Compound & Symmetry & System & Theory & Result & expt. \\
\hline
calcite-type ScBO$_3$ & - & - & r²SCAN & ΔE$_f$ -3.27 eV/atom & - \\
Bi$_2$SiTe$_5$ & P$\bar{1}$, triclinic & - & r2SCAN+rVV10 & ΔE$_f$ -0.10 eV/atom & - \\
MgZnMo2N4 & P-3m1 & - & r²SCAN & shear modulus μ 149 GPa; elastic modulus (E) 378 GPa & - \\
NaGaH$_4$ & I4$_1$/a, tetragonal & - & r²SCAN & ΔE$_f$ -0.16 eV/atom & - \\
Fe2AgGe & I4/mmm & - & r²SCAN & calculated bandgap energy 0.00 eV & - \\
kamiokite (Fe$_2$Mo$_3$O$_8$) & - & - & r2SCAN+U & largest atom-resolved magnetic moment 3.45 Bohr magnetons; volume magnetization μ$_{0M}$ 0.00 T; magnetic energy difference ΔE = E$_{other}$ − E$_{FM}$ (lowest-energy other order) -8 meV per magnetic atom & ordered moment = 4.6 μB (for Fe, 4.2 K, neutron powder diffraction) \\
La$_4$NiAu$_3$ & Pmm2, orthorhombic & - & r²SCAN & magnetic moment 0.00 μB/atom & - \\
Zr$_3$MoN$_6$ & R3, rhombohedral & - & r²SCAN & calculated bandgap energy 1.83 eV & - \\
AlBO$_3$ & I$\bar{4}$m2, tetragonal & - & r²SCAN & ΔE$_f$ -2.77 eV/atom & - \\
Cu$_2$NiIn & Cmcm, orthorhombic & - & r²SCAN & ρ 9.36 g/cc; energy above the convex hull of competing phases 70 meV atom⁻¹; cohesion energy 3.75 eV/atom; electronic density of states at the Fermi level N(E$_F$) 0.40 per eV per atom & - \\
Sr$_3$Nb$_2$As$_4$ & P2$_1$/c, monoclinic & - & r²SCAN & mean atomic volume 26.9 Å^3/atom & - \\
CuAl$_3$O$_5$ & P2$_1$/m, monoclinic & - & r²SCAN & ΔE$_f$ -2.83 eV/atom & - \\
SrAgBi & Pnma, orthorhombic & (210) facet & r2SCAN+rVV10 & E$_{surf}$ 0.68 J/m2 & - \\
Ge$_2$SeS & P2$_1$/c, monoclinic & - & HSE06 & calculated bandgap energy 0.86 eV & Ge2SeS (alloy, Pnma): band gap = 1.38 eV (polarised absorption and photoreflectance) \\
La$_2$ScNiPt$_2$C$_4$ & Pmm2, orthorhombic & - & r²SCAN & mean atomic volume 16.0 Å^3/atom & - \\
rock-salt BaO & Fm$\bar{3}$m, cubic & - & AFQMC on cohesion (with the RPA's size correction) & AFQMC cohesive energy 5.11 eV/atom; fraction of the cohesive energy due to electron correlation 40 % & cohesive energy = 5.15 eV per atom (from formation heats) \\
In$_2$Ge$_3$N$_4$ & C2/m, monoclinic & spin-unpolarized & r²SCAN & ρ 6.12 g/cc; cohesion energy 4.02 eV/atom; electronic density of states at the Fermi level N(E$_F$) 0.139 per eV per atom & - \\
SrTeF$_6$ & P2$_1$/c, monoclinic & - & r²SCAN & ρ 4.49 g/cc; energy above the convex hull of competing phases 8 meV atom⁻¹; cohesion energy 4.17 eV/atom & - \\
half-Heusler HfIrBi & - & - & r²SCAN & calculated bandgap energy 0.00 eV & - \\
Ni$_3$GaAs$_3$ & Pmn2$_1$, orthorhombic & - & r2SCAN+rVV10 & magnetic moment 0.00 μB/atom & - \\
Be$_4$AlO$_4$N & P3m1, trigonal & - & HSE06 & calculated minimum direct band gap 6.99 eV & - \\
GaSnTaO6 & P-1 & - & r2SCAN+rVV10 & ΔE$_f$ -2.46 eV/atom & - \\
MnP-type RuP & - & - & r2SCAN+rVV10 & shear modulus μ 105 GPa; elastic modulus (E) 271 GPa & - \\
LaBiO$_2$ & R$\bar{3}$m, rhombohedral & - & r2SCAN+rVV10 & ρ 7.54 g/cc; energy above the convex hull of competing phases 155 meV atom⁻¹; cohesion energy 5.60 eV/atom; electronic density of states at the Fermi level N(E$_F$) 0.14 per eV per atom & - \\